According to optB86b-vdW, tetragonal Cd₅Te₄I₂ [P4̄m2] has a net magnetization of 0.0 μ_B/atom.

According to r2SCAN+rVV10, hexagonal SrZnOS [P6₃mc] has a net magnetization of 0.0 μ_B/atom.

At the r2SCAN+rVV10 level, Tl2BaS2 [R-3m] shows a calculated energy gap of 1.9 eV.

According to DFT-r2SCAN, orthorhombic potassium copper niobium selenide (KCu₂NbSe₄) [Ama2] has an ε∞ of 5.94.

At the r2SCAN, of the electrons alone, at long wavelengths level, double perovskite Sr₂SmTaO₆ shows a refractive index (RI) of 2.023 and an optical birefringence of 0.013.

At the r2SCAN+rVV10 level, orthorhombic technetium rhodium antimonide (TcRhSb₂) [Pmn2₁] shows a mass density of 9.99 g/cc, an E_hull (compound itself excluded from the hull) of 112 meV atom⁻¹, an E_coh per atom of 4.79 eV atom⁻¹ and a total DOS at the Fermi energy of 0.18 per eV per atom.

At the r2SCAN+rVV10 level, monoclinic platinum hydride (Pt₂H) [Cm] shows an E_form of 0.1 eV atom⁻¹.

At the r2SCAN+rVV10 level, hexagonal intermetallic Cs₂Pd₃Bi₃ [P6̄m2] (spin-paired calculation) shows a mean atomic volume of 34 Å3/atom.

At the r2SCAN+rVV10 level, tetragonal K₂LaClF₄ [P4/mmm] shows a mass density of 3.54 g/cc, an E_hull (compound itself excluded from the hull) of 18 meV atom⁻¹ and an E_coh per atom of 4.97 eV atom⁻¹.

At the DFT-r2SCAN level, tetragonal intermetallic ScSn [I4₁/amd] shows an E_form of -0.7 eV atom⁻¹.

At the DFT-r2SCAN level, monoclinic Hg₂SO₄ [P2/c] shows a mean atomic volume of 17 Å3/atom. When Hg2SO4 (P2/c) is measured, the volume is 16.61 Å³/atom (diffraction).

At the r2SCAN+rVV10 level, tetragonal YOTeI [P4/nmm] shows a spectral width of the transparent region above the lowest plasmon frequency of 0.08 eV, a bandwidth of hyperbolic dispersion of 0.95 eV, a C* (CIE L*C*h) of 7, a L* value of 60, an a* (+ red, − green) of -5 and a CIELAB b* of 6.

According to r2SCAN+rVV10, tetragonal Na₃BN₂ [P4₂/mnm] has a calculated Kane energy at the minimum direct band gap of 0.00 eV.

According to an optimally tuned hybrid with spin-orbit coupling, RhO(OH) [Pmn21] has a calculated energy gap of 2.3 eV.

According to DFT-r2SCAN, orthorhombic titanium germanide (TiGe) [Pnma] has a mean atomic volume of 16 Å3/atom.

At the r2SCAN+rVV10 level, BaP3 [C2/m] shows a mass density of 3.89 g/cc, an E_hull (compound itself excluded from the hull) of -41 meV atom⁻¹ and an E_coh per atom of 4.07 eV atom⁻¹.